First-principles data

crystal & symmetry & system & functional & remark & result & experiment \\
\hline
Li (lithium) & Fm-3m & - & PBEsol & - & volume 20.2 Å^3/atom & volume = 21.35 Å³/atom (diffraction) \\
TiHf2SrBa2O9 & Cmmm & - & PBEsol & - & heat of formation -3.42 eV atom⁻¹ & - \\
AlGa5Sb4As2 & C2 & - & MACE-MPA-0+D3(BJ) (machine-learned potential) & - & volume 26.6 Å^3/atom & - \\
Ga2In2As3Sb (010) & Cm & 6.3 Å slab & PBEsol & - & ionization potential 4.87 eV & - \\
Ta4N5 & I4/m & - & SevenNet-0 (machine-learned potential) & - & heat of formation -1.15 eV atom⁻¹ & - \\
Rh2FeCr (110) & Pmmm & 4.2 Å slab & r²SCAN+rVV10 & - & calculated electronic band gap 0.00 eV & - \\
ordered GaSe0.5S0.5 & P3m1 & neutral Se vacancy (site 1 of 2), vs. pure elements, 32 atoms/cell & PBE+D4 & doubtful: it includes the strain energy of another functional's geometry & ΔEf 2.75 eV & - \\
ZnCd2Mg2Te5 & Cm & neutral Zn-on-Cd antisite (site 1 of 2), cell size N_atoms = 30 & r2SCAN & - & average outward relaxation of the first-neighbor shell around the defect -0.153 Å; largest displacement magnitude among host-lattice atoms 0.160 Å & - \\
TiSiC2 & P3m1 & - & PET-MAD-S 1.6 (machine-learned potential) & without LO-TO splitting & highest optical phonon frequency at Γ 788 cm⁻¹ & - \\
CdSn5O6 & Pm & - & PBE+D3(BJ) & - & volume 17.3 Å^3/atom & - \\
InAl5Sc2O12 & R3 & - & PBEsol & - & volume 9.6 Å^3/atom & - \\
ZrCaNP (11-20) & R3m & 5.3 Å slab & PBE & - & mean nearest-neighbour (NN) spacing 2.267 Å; geometric slab thickness excluding atomic radii 5.007 Å; separation of the closest pair of atoms 2.061 Å & - \\
CoN & F-43m & - & vdW-DF-cx & doubtful: it includes the strain energy of another functional's geometry & heat of formation -0.22 eV atom⁻¹ & - \\
ordered In0.25Ga0.75Sb & Pmm2 & - & MACE-MPA-0 (machine-learned potential) & - & incompressibility 47 GPa & - \\
Zn3STe2 & I-4m2 & - & PBE & - & volume 26.0 Å^3/atom & - \\
δ-tungsten mononitride (11-20) & P-6m2 & 11.4 Å slab & PBEsol & - & vacuum work function 4.53 eV & WN (phase not stated): work function = 5 eV (capacitor top electrode material) \\
ordered Mg0.75Zn0.25O & Pm-3m & neutral H at an interstitial site, cell size N_atoms = 32 & mBJ & doubtful & net spin magnetization integrated over the cell 0.999 μB & - \\
CdLi4P2 (11-20) & R-3m & 6.6 Å slab & PBE & - & ionization potential 4.20 eV & - \\
wurtzite cadmium telluride (11-20) & P6_3mc & 6.9 Å slab & PBEsol & - & mean nearest-neighbour (NN) spacing 2.768 Å; geometric slab thickness excluding atomic radii 4.955 Å; separation of the closest pair of atoms 2.748 Å & - \\
InAgLi2 & F-43m & neutral Ag vacancy, cell size N_atoms = 32 & PBEsol & - & DOS near EF (about ±0.4 eV) 0.333 states/eV per atom & - \\
PbSn3Se4 & Pm-3m & In-on-Sn substitution, 1 of 12 replaced & PBEsol & - & substitution energy 0.17 eV & - \\
ordered In0.4Ga0.6As & C2 & - & r2SCAN & - & volume 24.9 Å^3/atom & - \\
Pt2Ti2GeSi & R3m & - & MACE-MPA-0+D3(BJ) (machine-learned potential) & - & heat of formation -0.89 eV atom⁻¹ & - \\
NbWTe4 & P-6m2 & As substituting for Te (next to 3 Nb), 1 in 16 & rev-vdW-DF2 & doubtful: the average over energy may be far from the value at the Fermi level itself, and can even change the other way & DOS near EF (about ±0.4 eV) 0.486 states/eV per atom & - \\